Simulation summary

triclinic Be₂Al₂Si₂P₅N (P1, triclinic) / DFT-r2SCAN / volume 16.0 Å^3/atom
ScAuS2 (P3m1) / r2SCAN+D3(BJ)-ATM / volume 20.4 Å^3/atom
monoclinic Ag₂CdSnS₂Se₂ (C2, monoclinic) / PET-OMat-S (machine-learned potential) / volume 26.9 Å^3/atom
GaAl2Te3 (C2/m) / rVV10 / volume 31.9 Å^3/atom
TiCrRu5Ir (Amm2) / AM05 / volume 13.4 Å^3/atom
monoclinic GaAlSSe₂ (Cc, monoclinic) / PET-OMat-S (machine-learned potential) / volume 25.1 Å^3/atom
orthorhombic Al₃GaN₂As₂ (Amm2, orthorhombic) / DFT-r2SCAN / volume 15.8 Å^3/atom
alpha-Zr / MACE-MPA-0 (machine-learned potential) / volume 23.5 Å^3/atom; vs observed: volume 23.28 Å³/atom (diffraction)
trigonal CsGeSb (P3m1, trigonal) / MS2 / volume 35.7 Å^3/atom
Sr4YSc7O16 (Pm), at 2 GPa / PET-OMAD-S (machine-learned potential) / volume 12.4 Å^3/atom
Y4Sn3Ge (Cm) / DFT-HSE06 / volume 26.2 Å^3/atom
orthorhombic LaLu₃S₄F₄ (Imm2, orthorhombic) / vdW-DF-cx / volume 16.7 Å^3/atom
rhombohedral RuNiSn₄ (R3̄m, rhombohedral) / DFT-r2SCAN / volume 20.6 Å^3/atom
Tl2H2I3Br (Fmm2) / DFT-PBEsol / volume 30.6 Å^3/atom
trigonal GaAl₂Sb₃ (P3m1, trigonal) / PET-OMAD-S (machine-learned potential) / volume 28.9 Å^3/atom
cubic InNbCu₄ (F4̄3m, cubic) / DFT-HSE06 / volume 14.4 Å^3/atom
hexagonal Zr₄SnC₂As (P6̄m2, hexagonal) / DFT-r2SCAN / volume 17.3 Å^3/atom
tetragonal Ni₂RhAl (P4/mmm, tetragonal) / r2SCAN-L / volume 12.2 Å^3/atom
cubic RbCs₂As (Fm3̄m, cubic) / SevenNet-l3i5 (machine-learned potential) / volume 43.8 Å^3/atom
monoclinic PbHfO₃ (C2/m, monoclinic) / r2SCAN+rVV10 / volume 15.0 Å^3/atom; vs observed: PbHfO3 (Pbam): volume 14.10 Å³/atom (100 K, diffraction)
triclinic MgCdSi₂Sb₃As (P1, triclinic) / Hartree-Fock / volume 29.8 Å^3/atom
tetragonal Na₂InGaSe₄ (I4̄, tetragonal), at 1 GPa / PET-OMat-S (machine-learned potential) / volume 28.5 Å^3/atom
tetragonal Pt₄Sn (I4/m, tetragonal) / LAK / volume 16.9 Å^3/atom
tetragonal LaRhBN (P4/nmm, tetragonal) / DFT-r2SCAN / volume 14.1 Å^3/atom